Computed values

| crystal | theory | atomic volume [Å³ per atom] | experiment |
|---|---|---|---|
| zincblende CdS | PBE+D3(BJ) | 25.1 | volume 24.81 Å³/atom (diffraction) |